Ca2In2O5 [Ima2] by DFT-PBE => volume 14.6 Å3/atom
HfZrN₂ [Pmma], -1.2% equibiaxial strain in (010) by DFT-PBE => volume 11.7 Å3/atom
Ta₂Nb₄CN₂ [C2], +0.5% [001] uniaxial strain by DFT-PBE => volume 13.7 Å3/atom
HfTiSn3S5Se5 [P3m1] by PBE+D3(BJ) => volume 22.9 Å3/atom
Au₄SnIn [R3], at 8 GPa by PET-MAD-S 1.6 (machine-learned potential) => volume 18.7 Å3/atom
PbTi₂ZrO₆ [P4/mmm] by SevenNet-0 (machine-learned potential) => volume 12.0 Å3/atom
stannite copper manganese tin sulfide by DFT-PBE => volume 20.7 Å3/atom
lead titanate [R3m] by DFT-PBEsol => volume 12.5 Å3/atom [measured: PbTiO3 (P4mm): volume = 12.62 Å³/atom (298 K, diffraction)]
delta1-molybdenum mononitride, -1% equibiaxial strain in (10-10) by DFT-PBEsol => volume 9.8 Å3/atom [measured: unstrained MoN (P63mc): volume = 10.01 Å³/atom (diffraction)]
α-tungsten, +1.5% equibiaxial strain in (110) by GFN1-xTB (tight binding) => volume 17.4 Å3/atom [measured: unstrained W (Im-3m): volume = 15.85 Å³/atom (298 K, diffraction)]
rock-salt tin selenide by RPBE => volume 28.8 Å3/atom [measured: volume = 27.27 Å³/atom (diffraction)]
InAlP₂ [P-4m2], +2% equibiaxial strain in (001) by GFN1-xTB (tight binding) => volume 24.1 Å3/atom
GaAlN2 [P4/mmm], -2% uniaxial strain along [001] by PET-OMAD-S (machine-learned potential) => volume 8.8 Å3/atom
W₃TaS₅Se₃ [P3m1] by rev-vdW-DF2 => volume 19.3 Å3/atom
double perovskite strontium magnesium tungstate [I4/m], +1% equibiaxial strain in (001) by DFT-PBE => volume 12.9 Å3/atom
Fe₆PtAu [P4/mmm], +0.75% [110] uniaxial strain by EAM (force field) => volume 12.4 Å3/atom
CoPdSi4 [R-3m] by DFT-PBEsol => volume 14.0 Å3/atom
MnS2 [Pa-3] by MACE-MPA-0 (machine-learned potential) => volume 13.7 Å3/atom
ZrSi [Cmmm] by DFT-PBE => volume 18.4 Å3/atom [measured: ZrSi (Cmcm): volume = 17.49 Å³/atom (diffraction)]
Nb₂AsP [Imm2], -1.5% equibiaxial strain in (001) by DFT-PBEsol => volume 16.1 Å3/atom
germanium monosulfide [Cmcm] by rev-vdW-DF2 => volume 20.2 Å3/atom [measured: GeS (Pnma): volume = 20.48 Å³/atom (diffraction)]
CsRbCl₂ [P-3m1] by DFT-PBE => volume 41.8 Å3/atom
TiV₂NbSi₈ [Pmm2] by MACE-MPA-0 (machine-learned potential) => volume 13.7 Å3/atom
MgRuSb2 [R3m] by DFT (LDA) => volume 23.7 Å3/atom
Nb₃VO₈ [P2/m], -1.5% equibiaxial strain in (001) by SevenNet-0 (machine-learned potential) => volume 12.2 Å3/atom
Sr₂BiTaO₆ [Pmm2] by rev-vdW-DF2 => volume 16.8 Å3/atom
cesium hexachlorogermanate [Fm-3m], -2.25% equibiaxial strain in (001) by DFT-PBEsol => volume 28.8 Å3/atom [measured: unstrained Cs2GeCl6 (Fm-3m): volume = 29.56 Å³/atom (diffraction)]
rock-salt rubidium chloride [Fm-3m] by DFT-PBE => volume 38.2 Å3/atom [measured: volume = 35.63 Å³/atom (diffraction)]
antifluorite potassium telluride by DFT-r2SCAN => volume 45.7 Å3/atom [measured: volume = 46.50 Å³/atom (diffraction)]
MgZnSn2O6 [R3] by MACE-MPA-0 (machine-learned potential) => volume 11.6 Å3/atom
sodium sulfide [P6₃/mmc], at 2 GPa by PBEsol+D3(BJ) => volume 17.6 Å3/atom [measured: Na2S (Fm-3m) at ambient pressure: volume = 23.39 Å³/atom (diffraction)]
CsCd₁₃ [Fm-3c] by DFT-PBEsol => volume 23.4 Å3/atom